| Crystal | Symmetry | System | Method | Remark | Result | experimental value |
|---|---|---|---|---|---|---|
| Ba2CdWO6 | I4/m, tetragonal | - | r2SCAN meta-GGA | - | one-third of the trace of the high-frequency dielectric tensor 4.455; polarization-averaged long-wavelength refractive index 2.111; birefringence (n$_e$ − n$_o$) 0.006 | - |
| Cs$_2$TlInTe$_2$ | #6 | 2/2 superlattice | AK13 | - | one-third of the trace of the high-frequency dielectric tensor 5.213; polarization-averaged long-wavelength refractive index 2.283 | - |
| BeMg3Te4 | Cm | - | r2SCAN+D3(BJ)-ATM | - | one-third of the trace of the high-frequency dielectric tensor 5.437; polarization-averaged long-wavelength refractive index 2.332 | - |
| In$_2$PbCl$_6$ | #146 | - | r2SCAN meta-GGA | - | one-third of the trace of the high-frequency dielectric tensor 3.670; polarization-averaged long-wavelength refractive index 1.916 | - |
| Rb$_2$K$_3$NaF$_6$ | #5 | - | r2SCAN+D3(BJ) | - | one-third of the trace of the high-frequency dielectric tensor 1.935; polarization-averaged long-wavelength refractive index 1.391 | - |
| RaAsH | #160 | - | DFT (PBEsol) | doubtful | one-third of the trace of the high-frequency dielectric tensor 7.792; polarization-averaged long-wavelength refractive index 2.791 | - |
| Cs$_3$RbAs$_4$H$_4$ | #1 | - | DFT (PBEsol) | doubtful: it relaxed to a cell whose proportions differ from the given one's by over 8% | one-third of the trace of the high-frequency dielectric tensor 5.328; polarization-averaged long-wavelength refractive index 2.308 | - |
| Ca$_2$Ge$_2$TeSe$_3$ | #6 | - | DFT (PBEsol) | - | one-third of the trace of the high-frequency dielectric tensor 11.55; polarization-averaged long-wavelength refractive index 3.398 | - |
| strontium zirconium trioxide (SrZrO$_3$) | #11 | - | r2SCAN meta-GGA | - | one-third of the trace of the high-frequency dielectric tensor 3.092; polarization-averaged long-wavelength refractive index 1.758 | - |
| perovskite potassium metatantalate | - | initial space group P4mm | r2SCAN meta-GGA | - | one-third of the trace of the high-frequency dielectric tensor 4.909; polarization-averaged long-wavelength refractive index 2.216; birefringence (n$_e$ − n$_o$) 0.000 | electronic permittivity = 4.3 (single crystal, infrared reflectivity), refractive index = 2.24 (cubic perovskite, at 633 nm, 298 K) |
| BeZn$_3$Se$_4$ | #6 | ε$_{biax}$ = +2.4% in the (010) plane | r2SCAN+D3(BJ)-ATM | - | one-third of the trace of the high-frequency dielectric tensor 6.144; polarization-averaged long-wavelength refractive index 2.479 | - |
| NaBeSb | #129 | - | DFT (PBEsol) | doubtful | one-third of the trace of the high-frequency dielectric tensor 10.36; average lattice thermal conductivity at 300 K 4.035 W/m-K; 300 K lattice thermal conductivity (LTC) transverse to the c axis 5.036 W/m-K; c-axis component of the lattice thermal conductivity tensor at 300 K 2.034 W/m-K; orientation-averaged phonon thermal conductivity at 300 K for isotopically pure material 4.051 W/m-K; polarization-averaged long-wavelength refractive index 3.219 | - |
| SrLaPTe | R3m | - | DFT (PBEsol) | doubtful | one-third of the trace of the high-frequency dielectric tensor 9.616; polarization-averaged long-wavelength refractive index 3.101 | - |
| lead monotelluride (PbTe) | #11 | under 1.5 GPa pressure | SOGGA | doubtful | one-third of the trace of the high-frequency dielectric tensor 30.41; polarization-averaged long-wavelength refractive index 5.515 | PbTe (Fm-3m) at ambient pressure: electronic permittivity = 33 (approximate value), refractive index = 5.48 (at 18520 nm) |
| Al$_6$PSb$_5$ | #25 | - | DFT (PBEsol) | doubtful | one-third of the trace of the high-frequency dielectric tensor 11.55; average lattice thermal conductivity at 300 K 20.06 W/m-K; orientation-averaged phonon thermal conductivity at 300 K for isotopically pure material 20.32 W/m-K; polarization-averaged long-wavelength refractive index 3.398 | - |
| Ba2AlInO5 | Fmm2 | - | PBEsol+D3(BJ) | - | one-third of the trace of the high-frequency dielectric tensor 4.313; polarization-averaged long-wavelength refractive index 2.077 | - |